We ran PBEsol on ordered Hf$_{0.4}$Zr$_{0.6}$N [#166] (+3% biaxial strain in the (0001) plane) and found that its D(E) averaged from about 0.2 eV below to about 0.2 eV above E$_{F}$ is 0.330 states/eV per atom.

We ran HSE06 on SrCdZnAs2 [P3m1] (+1% biaxial strain in the (0001) plane) and found that its computed minimum direct band gap is 0.867 eV.

When Sc$_{2}$InAlN$_{4}$ [#10] is calculated with PW91, the electron effective mass m* is 0.52 m0.

When Cd$_{3}$HgZnSe$_{5}$ [#8] is calculated with MACE-MPA-0 (machine-learned potential), the volume is 29.0 A^3/atom.

We ran PBE+U on Cr$_{3}$ZnInO$_{8}$ [#186] and found that its lattice parameter along the a axis is 5.956 angstrom and its c-axis length is 9.735 angstrom.

We ran PBEsol on KCuWN$_{2}$ [#115] and found that its volume is 16.5 A^3/atom.

When SrTiO$_{3}$ (strontium titanium oxide) [#38] (+2% biaxial strain in the (010) plane) is calculated with PBE, the maximum distance from Sr to its first-shell neighbors is 3.041 angstrom and the strain perpendicular to the (010) plane is -0.904 %.

We ran PBE on hexagonal gallium(III) phosphide and found that its ρ is 4.008 g/cm3, its mean nearest-neighbor separation is 2.381 angstrom, its lattice parameter along the a axis is 3.881 angstrom, its c-axis length is 6.396 angstrom and its mean Ga-site bond distance (CN = 4) is 2.384 angstrom. In the lab, GaP (P63mc) shows a = 3.842, c = 6.335 Å (nanostructure, synchrotron X-ray diffraction). In the lab, GaP (cubic -43m, F-43m) shows a density of 4130 kg/m³.

We ran MACE-MPA-0 (machine-learned potential) on InAs (indium(III) arsenide) (-3% biaxial strain in the (001) plane) and found that its strain energy is 9.409 meV atom⁻¹ and its average in-plane stress (tensile positive) is -1.722 GPa.

We ran r2SCAN on a sheet of HfSnS2Se2 (remark: doubtful: it includes the strain energy of another functional's geometry) and found that its formation energy per atom is -1.01 eV atom⁻¹.

We ran HSE03 on BiSb3SeTe5 [Cm] (-2% biaxial strain in the (001) plane) and found that its computed bandgap is 0.42 eV.

When w-boron arsenide is calculated with GW (G0W0@LDA), the computed bandgap is 1.77 eV. When BAs (zincblende, F-43m) is measured, the band gap is 1.82 eV.

When LuVO$_{3}$ [#221] (on the lattice of LaVO3) is calculated with PBEsol, the D(E) averaged from about 0.2 eV below to about 0.2 eV above E$_{F}$ is 0.628 states/eV per atom and the spin polarization ratio near the Fermi energy is 32.16 %.

When BAlNSb [#26] is calculated with PBEsol, the ρ is 4.211 g/cm3, the mean nearest-neighbor separation is 1.858 angstrom, the lattice parameter along the a axis is 3.470 angstrom, the length of lattice vector b is 8.322 angstrom, the c-axis length is 4.740 angstrom and the mean Sb-site bond distance (CN = 2) is 2.470 angstrom.

We ran LDA on RuFeSe$_{4}$ [#10] and found that its mean distance between the Se site and its first-shell neighbors is 2.401 angstrom.

We ran PBEsol on ordered AlP$_{0.5}$Sb$_{0.5}$ [#115] (Pm order with 67% unlike pairs) and found that its volume is 24.6 A^3/atom.

When Fe$_{2}$Co$_{3}$Ni [#156] is calculated with LDA, the D(E) averaged from about 0.2 eV below to about 0.2 eV above E$_{F}$ is 1.229 states/eV per atom, the spin polarization ratio near the Fermi energy is -59.10 % and the largest atomic spin magnetic moment is 2.474 μ_B.

When GaBP$_{2}$ [#115] is calculated with LDA (remark: doubtful: the gap is so narrow that the bands may be crossed or inverted), the computed minimum direct band gap is 0.561 eV.

We ran PET-OMat-S (machine-learned potential) on Ge5SiN8 [I-4] (+0.5% biaxial strain in the (001) plane) and found that its strain energy is 0.484 meV atom⁻¹ and its average in-plane stress (tensile positive) is 1.362 GPa.

When ordered Ga$_{0.5}$Al$_{0.5}$N [#156] (+2.4% uniaxial strain along [1-100]) is calculated with PBE, the strain averaged over the two transverse directions is -0.542 %.

When ZrTiN2 [R-3m] is calculated with PET-OMat-S (machine-learned potential), the relative energy vs. the C2/m polymorph is 1.28 meV atom⁻¹.

When ordered Mg$_{0.5}$Zn$_{0.5}$Te [#156] (-1.2% biaxial strain in the (0001) plane) is calculated with GLLB-SC, the hole effective mass (harmonic mean over directions) is 0.362 m0.

We ran PBE on tetragonal perovskite lead titanium oxide and found that its computed bandgap is 1.58 eV.

When ordered Cs$_{0.5}$Li$_{1.5}$S [#164] (+1% biaxial strain in the (0001) plane) is calculated with r2SCAN, the electron effective mass m* is 0.45 m0.